compound	space group	system	theory	remark	result	observed
Al2NiTa	I4/mmm	-	SevenNet-l3i5 (machine-learned potential)	-	softest optical mode frequency at q = 0 (negative if unstable) -87.46 1/cm	-
HfS4Zr	Pc	-	MACE-MPA-0 (machine-learned potential)	-	atomic volume 20.2 Å3/atom	-
AuPdSn2	P-31m	on the lattice of AuCuSn2	GGA-PBE	doubtful	density of states within about 0.4 eV of the Fermi energy 0.397 states/eV per atom	-
NbS4Sn	P3m1	in the unit cell of TiSnS4	PBE+D3(BJ)	-	density of states within about 0.2 eV of the Fermi energy 0.395 states/eV per atom	-
MoSe4W	P-6m2	-	HSE	-	theoretical Eg 1.40 eV	Mo0.5W0.5Se2 (monolayer, P63/mmc): optical gap = 1.65 eV (monolayer, 12 K, photoluminescence)
NbO6Pb2Sc	Amm2	under biaxial strain of -4.5% in the (100) plane	r²SCAN	doubtful	hole eff. mass (directional harmonic avg.) 0.720 m_0	-
A15 Cr3Pt	-	starting from the Pm-3n structure	revTPSS	-	formation energy from the elements 0.04 eV per atom	-
face-centered cubic palladium	-	-	GGA-PBEsol	-	elastic stiffness coefficient c44 75.01 GPa	C44 = 71.37 GPa (single crystal, 293 K, ultrasonic)
Ge2MoNbSi2	Pm	under biaxial strain of +1.5% in the (001) plane, other dimensions fixed	GGA-PBEsol	-	density of states within about 0.4 eV of the Fermi energy 0.350 states/eV per atom	-
SnGe11	P3m1	-	PET-OMAD-S (machine-learned potential)	-	softest optical mode frequency at q = 0 (negative if unstable) 31.97 1/cm	-
CuO8Rh4Zn	F-43m	-	MACE-MPA-0 (machine-learned potential)	-	bulk elastic modulus 158 GPa	-
GaIn3SSe3	P3m1	under biaxial strain of +1% in the (0001) plane	r2SCAN+rVV10	-	theoretical direct gap Eg,dir 0.737 eV	-
HgSe2Zn	P6_3mc	-	r²SCAN	-	formation energy from the elements -0.52 eV per atom	-
MoS4W	-	ultrathin sheet, uniaxial strain of +2% in the sheet plane, transverse to the shortest primitive vector	GGA-PBEsol	-	ionization potential (IP) 5.89 eV	-
Ce2AuO4	I4/mmm	-	SevenNet-l3i5 (machine-learned potential)	-	elastic stiffness coefficient c44 4.09 GPa	-
SrIn2S4 (strontium thioindate)	Cccm	-	GGA-PBE	-	unit-cell parameter a 6.605 angstrom; unit-cell edge length b 10.60 angstrom; c-axis length 10.71 angstrom; ρ_calc 3.945 g/cc; average nearest-neighbor distance 2.569 angstrom; shortest bond length from S to its first coordination sphere 2.458 angstrom	-